First-principles data

Task: estimate the PBEsol result for Ca₂LaTaO₆ (C2/m).
Answer: cell volume per atom 14 A^3/atom

Task: estimate the MS-B86bl result for Si₂Ge₃C (Imm2) (biaxial ε∥ = +0.5%, (001) plane).
Answer: cell volume per atom 18 A^3/atom

Q: What does mTASK give for Cu₂GaBS₄ (I4̄)?
A: The effective mass of electrons is 0.44 m_e.

Task: estimate the PBEsol result for MnAl (Pm-3m) (+2% biaxial strain in the (111) plane, other dimensions held).
Answer: total magnetic moment per atom 0.9 μ_B/atom

Task: estimate the PBEsol result for Y₄CuZn₂Al (R3̄m).
Answer: lowest zone-centre optic mode frequency (negative when imaginary) 79.58 1/cm, ρab (phonon-limited, 300 K) 83.05 μΩ-cm, c-axis resistivity due to electron-phonon scattering at 300 K 89.08 μΩ-cm, e-ph coupling constant 0.657 and electron mean free path at 300 K 2.127 nm

Task: estimate the MACE-MPA-0 (machine-learned potential) result for TaNb3AsBi3 (Pmm2) (+2.4% uniaxial strain along [010], other dimensions held).
Answer: lowest zone-centre optic mode frequency (negative when imaginary) 29.52 1/cm

Task: estimate the HSE06 result for Ga₄Al₃PAs₆ (R3m) (+1.5% [0001] uniaxial strain).
Answer: lattice constant a 3.986 Å, c-axis lattice parameter 69.56 Å, D_calc 4.373 g/cc, ⟨dNN⟩ 2.445 Å, shortest Ga–X distance (X in the first shell) 2.396 Å and maximum distance from Ga to its first-shell neighbors 2.485 Å

Task: estimate the OFR2 result for BaScIn₂ (P4/mmm).
Answer: calculated E_gap 0.0 eV

Task: estimate the rVV10 result for NiRe2O8 (P-3m1) (+1% biaxial strain in the (0001) plane).
Answer: maximum site-projected spin moment 1.628 Bohr magnetons, energy difference ΔE with respect to the unstrained lattice 0.873 meV per atom and direction-averaged in-plane stress σip (positive for tension) 0.901 GPa

Task: estimate the r²SCAN+rVV10 result for Hf₃TiRh₄As₄ (P4̄3m).
Answer: effective mass of electrons 0.49 m_e

Q: What does r²SCAN give for Ba₂AuIn₃ (Cm) (at 4 GPa)?
A: The volumetric change is -8.595 %.

Task: estimate the r²SCAN result for Rb4Se3S (P3m1).
Answer: ΔEf -1.1 eV atom⁻¹

Task: estimate the DD-RSH-CAM result for rutile SnO₂ ([001] axis strained by -3%, remaining dimensions unchanged).
Answer: calculated Eg (direct) 4.556 eV
As measured, unstrained SnO2 (rutile, P42/mnm) has a band gap of 3.7 eV.

Q: What does PET-OMat-S (machine-learned potential) give for Ga₄BAs₃Sb₂ (R3m) (remark: without LO-TO splitting)?
A: The top zone-centre optical mode is 589 1/cm.

Task: estimate the PET-OMat-S (machine-learned potential) result for HgTe (Pmmn).
Answer: cell volume per atom 40 A^3/atom
When HgTe (F-43m) is measured, the volume is 33.50 Å³/atom (diffraction).

Task: estimate the PBEsol result for CaPd₂Sn (P4/mmm) (remark: without LO-TO splitting).
Answer: top zone-centre optical mode 223 1/cm

Q: What does PET-OMat-S (machine-learned potential) give for Al₂NP (P3m1) (biaxial ε∥ = +1.6%, (112̄0) plane)?
A: The lowest zone-centre optic mode frequency (negative when imaginary) is 154.0 1/cm.

Q: What does PBEsol give for Co₂HfSi₂ (I4/mmm)?
A: The near-Fermi-level density of states (DOS, window half-width ≈ 0.2 eV) is 0.506 states/eV per atom, the unscreened plasma energy averaged over polarisation directions is 4.477 eV, the bare in-plane plasma frequency ωp,ab is 3.726 eV, the c-axis Drude plasma frequency is 5.691 eV, the orientation-averaged ρλ product is 12.19 10⁻¹⁶ Ω m² and the in-plane ρ0 × λ (⊥ c) is 16.30 10⁻¹⁶ Ω m².

Q: What does PET-MAD-S 1.6 (machine-learned potential) give for In₂B₂P₃Sb (R3m) (remark: without LO-TO splitting)?
A: The top zone-centre optical mode is 739 1/cm.

Task: estimate the PBEsol result for NaLaTi₂O₆ (R3).
Answer: lowest zone-centre optic mode frequency (negative when imaginary) 33.41 1/cm, relative permittivity εr (electronic contribution, averaged over directions) 6.340, isotropically averaged refractive index n(λ → ∞) 2.518 and birefringence n∥ − n⊥ relative to the optic axis -0.058

Task: estimate the PBEsol result for BaSrMo₂O₈ (Pm) (biaxial ε∥ = +0.8%, (100) plane) (remark: without LO-TO splitting).
Answer: top zone-centre optical mode 909 1/cm
Experiment gives unstrained BaSrMo2O8 (alloy, I41/a) a highest zone-centre phonon of 892 cm⁻¹ (FT-Raman).

Task: estimate the r²SCAN+SOC result for In2Ga2N3Sb (Amm2) (remark: doubtful).
Answer: near-Fermi-level density of states (DOS, window half-width ≈ 0.2 eV) 0.139 states/eV per atom

Task: estimate the HSE06 result for In2Au2Sn (P-3m1).
Answer: calculated E_gap 0.0 eV

Task: estimate the r²SCAN result for InGaY2N4 (R3m) (+3.6% uniaxial strain along [11-20], other dimensions held).
Answer: calculated E_gap 1.0 eV

Q: What does LDA give for BaCrNiAs₂ (I4̄m2) (biaxial ε∥ = +1.2%, (100) plane)?
A: The total magnetic moment per atom is 0.4 μ_B/atom.

Q: What does GW (G₀W₀@r²SCAN) give for GeTiO₄ (Cc) (remark: doubtful: the step to a band edge, which was taken from another method's bands, may not hold here)?
A: The calculated Eg (direct) is 6.999 eV.

Q: What does r²SCAN+D3(BJ) give for Li2BiSbS4 (P2/m) (remark: without LO-TO splitting)?
A: The top zone-centre optical mode is 285 1/cm.

Task: estimate the r²SCAN+SOC result for Pd₈TeS (P4̄) (biaxial ε∥ = -1.6%, (001) plane).
Answer: cell volume per atom 16 A^3/atom

Task: estimate the HSE06 result for MgCd₂Se₂Te (Imm2).
Answer: calculated E_gap 1.9 eV

Q: What does HSE06 give for Sr4GeTeI2 (P2/m) (+3% uniaxial strain along [100], other dimensions held)?
A: The calculated E_gap is 0.7 eV.

Task: estimate the r²SCAN result for Mg₃SSeTe (Cm).
Answer: relative permittivity εr (electronic contribution, averaged over directions) 4.419 and isotropically averaged refractive index n(λ → ∞) 2.102

Task: estimate the HSE06+D3(BJ) result for Ga₄SSe₃Te₂ (R3m).
Answer: ΔEf -0.5 eV atom⁻¹